Computed values

Within DFT-HSE06, PbVSe₃ in Pm-3m (remark: not the ground state; doubtful) is found to have a magnetic moment of 0.27 μB/atom.

Within DFT (LDA), trigonal tellurium (+2.4% axial strain along [1-100] at fixed cross-section) (remark: without LO-TO splitting) is found to have a highest zone-center phonon of 126 cm-1. Experiment gives unstrained Te (trigonal, P3121) a highest zone-centre phonon of 140 cm⁻¹ (300 K, Raman scattering).

Ba₂LaSbO₆ in R-3 was studied in DFT-r2SCAN (remark: doubtful), where its hole mass (harmonic mean over directions) equals 7.073 m_e.

TlFeW₂O₈ in P2/c was studied in PBE+U, where its formation energy equals -1.95 eV/atom.

Within PET-OMAD-S (machine-learned potential), Cs2PbGeI6 in P4/mmm is found to have a volume of 44.5 Å³/atom.

ordered Sc₀.₄In₀.₄Ga₀.₂N in R3m (+1.5% (0001) biaxial strain, out-of-plane dimension fixed) was studied in TPSS, where its hole mass (harmonic mean over directions) equals 0.685 m_e.

half-Heusler YNiSb was studied in DFT (LDA), where its volume equals 20.1 Å³/atom. In experiments on it, the volume is 20.96 Å³/atom (diffraction).

Within r2SCAN+rVV10, TiMo2Co2Si3 in Cmcm is found to have a volume of 12.9 Å³/atom.

Within DFT-PBEsol, InCo in Pm-3m is found to have a bulk modulus of 150 GPa.

AlN in F-43m (at 3 GPa) was studied in DFT-PBE (remark: doubtful), where its hole mass (harmonic mean over directions) equals 0.662 m_e.

InGaPSb in R3m (-1.5% biaxial strain in the (0001) plane) was studied in DFT-PBEsol (remark: without LO-TO splitting), where its highest zone-center phonon equals 334 cm-1.

Within DFT-PBE, Ta₂NbSi₆ in C222 (-1.6% (100) biaxial strain) is found to have a volume of 14.3 Å³/atom.

Within PET-OMAD-S (machine-learned potential), ordered In₀.₅Al₀.₅As₀.₂₅Sb₀.₇₅ in Pmm2 (-1.6% (100) biaxial strain) is found to have a lowest optical phonon at the zone centre (negative if imaginary) of 38.34 cm⁻¹.

ErCo₆Ga₆ in Immm was studied in DFT-PBE, where its volume equals 13.6 Å³/atom.

Within PET-OMat-S (machine-learned potential), ordered ZrGe₀.₇₅Sn₀.₂₅ in P3m1 (+2.4% (0001) biaxial strain, out-of-plane dimension fixed) is found to have an energy relative to the unstrained cell of 12.98 meV/atom and a mean in-plane stress, positive in tension of 3.722 GPa.

Within PET-OMat-S (machine-learned potential), Hf2SnSiO8 in Pm is found to have a lowest optical phonon at the zone centre (negative if imaginary) of -138.8 cm⁻¹.